Calculated properties

Within GFN1-xTB (tight binding), SnSi11 [C222] (-0.75% biaxial strain in the (001) plane) is found to have a volume of 17.0 Å³/atom. Within PET-OMat-S (machine-learned potential), WC-type molybdenum monophosphide is found to have an elastic constant C44 of 175.9 GPa. Within r2SCAN, hexagonal GaInO₃ is found to have a formation energy of -1.97 eV/atom. Within PBE+D3(BJ), TiSnNbS6 [Cm] (remark: doubtful) is found to have a density of states within about 0.2 eV of the Fermi level of 0.296 states/eV per atom. monoclinic MoWCo₂O₈ [P2, no. 3] was studied in PBE, where its largest spin moment on one atom equals 2.551 μB. Within PET-OMat-S (machine-learned potential), tetragonal Sn₂Ni₃Pt₃ [P4̄m2, no. 115] is found to have a volume of 15.0 Å³/atom. monoclinic Sn₂MgCd₃O₈ [Pm, no. 6] ((100) biaxial strain, ε = +2%) was studied in PBEsol (remark: doubtful), where its hole mass (harmonic mean over directions) equals 3.500 m_e and its energy relative to the unstrained cell equals 6.508 meV/atom. tetragonal Ti₂HfSi₂ [I4/mmm, no. 139] (cell parameters taken from HfNi₂Si₂) was studied in r²SCAN+rVV10, where its density of states within about 0.2 eV of the Fermi level equals 0.566 states/eV per atom. trigonal Sn₂GeSeTe₂ [P3̄m1, no. 164] ((101̄0) biaxial strain, ε = -0.5%) was studied in HSE06, where its calculated smallest direct gap equals 0.241 eV. Within PBEsol, LuInGa2O6 [R3] (-1.6% biaxial strain in the (0001) plane) is found to have an energy relative to the unstrained cell of 7.120 meV/atom and a mean in-plane stress, positive in tension of -6.147 GPa. polar orthorhombic zirconium(IV) oxide ((100) biaxial strain, ε = +1%) was studied in LDA (remark: doubtful), where its mean electron effective mass equals 1.63 m_e. Within r2SCAN, trigonal InAlGaN₃ [P3m1, no. 156] is found to have a volume of 10.1 Å³/atom. Within PBE, orthorhombic Ti₂ScKO₆ [Amm2, no. 38] is found to have a volume of 12.3 Å³/atom. orthorhombic MoWN₂ [Pmma, no. 51] was studied in PBE (remark: doubtful: the cells may differ in a second way, such as a distortion that only some of them made, so their differences needn't come from the stated change), where its volume equals 10.1 Å³/atom. cubic Mg₂Sr [Fd3̄m, no. 227] was studied in PBE, where its density equals 2.403 g/cm³, its mean distance to the nearest neighbour equals 3.402 Å, its lattice constant a equals 9.098 Å and its shortest distance from Mg to another atom equals 3.217 Å. Within r2SCAN, cubic barium dichloride [Fm3̄m, no. 225] ([001] axis strained uniaxially by +0.75%) is found to have a mean electron effective mass of 0.41 m_e. double perovskite caesium silver indium bromide was studied in PET-MAD-S 1.6+D3(BJ) (machine-learned potential), where its volume equals 33.0 Å³/atom. ZnO [F-43m] was studied in LDA, where its bulk modulus equals 163 GPa. As measured, ZnO (wurtzite (B4), P63mc) has a bulk modulus of 144 GPa (ultrasonic pulse technique). trigonal Al₃PAs₂ [P3m1, no. 156] was studied in GFN1-xTB (tight binding), where its volume equals 21.5 Å³/atom. An atomically thin sheet of iridium(IV) oxide was studied in r2SCAN, where its mean distance to the nearest neighbour equals 2.020 Å, its height between the outermost atoms equals 1.809 Å, its lattice constant a equals 3.128 Å and its mean distance from the Ir site to its 6 nearest neighbours equals 2.020 Å. Within WC, an atomically thin sheet of VHf₂Se₆ (in-plane strain: -1%, biaxial) is found to have a net magnetic moment of 0.13 μB/atom. orthorhombic WTa [Cmmm, no. 65] (ε_biax = +2.4% in the (001) plane, all other strains zero) was studied in PET-OMat-S (machine-learned potential) (remark: without LO-TO splitting), where its highest zone-center phonon frequency equals 165 cm-1. Within PBEsol, monoclinic HgZn₃Se₄ [Pm, no. 6] ((010) biaxial strain, ε = -0.5%) is found to have a hole mass (harmonic mean over directions) of 0.143 m_e, an energy relative to the unstrained cell of 0.424 meV/atom and a mean in-plane stress, positive in tension of -0.513 GPa. Within HSE06, tetragonal lead metastannate [P4mm, no. 99] is found to have a calculated smallest direct gap of 3.951 eV. As measured, PbSnO3 (Fd-3m) has a band gap of 2.8 eV (powder, UV-vis diffuse reflectance). orthorhombic zirconium(IV) silicate [Ima2, no. 46] was studied in revTPSS (remark: doubtful: it includes the strain energy of another functional's geometry), where its formation energy equals -2.94 eV/atom. When ZrSiO4 (phase not stated) is measured, the formation enthalpy is -2034.7 kJ/mol (298 K). Within PET-OMat-S (machine-learned potential), Hf2N [P42/mnm] (+2% biaxial strain in the (001) plane) is found to have a volume of 16.0 Å³/atom. Within PET-OMAD-S (machine-learned potential), tetragonal PbCdTi₂ [I4/mmm, no. 139] is found to have a formation energy of -0.02 eV/atom. rhombohedral Al₂GaScO₆ [R3, no. 146] was studied in PBEsol, where its lattice constant a equals 4.979 Å, its lattice constant c equals 13.24 Å, its density equals 4.637 g/cm³ and its mean distance to the nearest neighbour equals 1.899 Å. GaSbSeTe2 [R3m] was studied in PBE+D3(BJ), where its density equals 6.447 g/cm³, its mean distance to the nearest neighbour equals 2.843 Å, its lattice constant a equals 4.051 Å, its lattice constant c equals 28.57 Å and its mean distance from the Ga site to its 6 nearest neighbours equals 2.790 Å. monoclinic AlBAs₂ [Cm, no. 8] ((001) biaxial strain, ε = +1%) was studied in PET-MAD-S 1.6 (machine-learned potential), where its volume equals 19.6 Å³/atom. Within EAM (force field), hcp Ag [P63/mmc] (-0.75% biaxial strain in the (0001) plane) is found to have an energy relative to the unstrained cell of 1.232 meV/atom and a mean in-plane stress, positive in tension of -1.527 GPa. Within SevenNet-0 (machine-learned potential), rhombohedral TiMg₂SiO₆ [R3, no. 146] is found to have a bulk modulus of 168 GPa.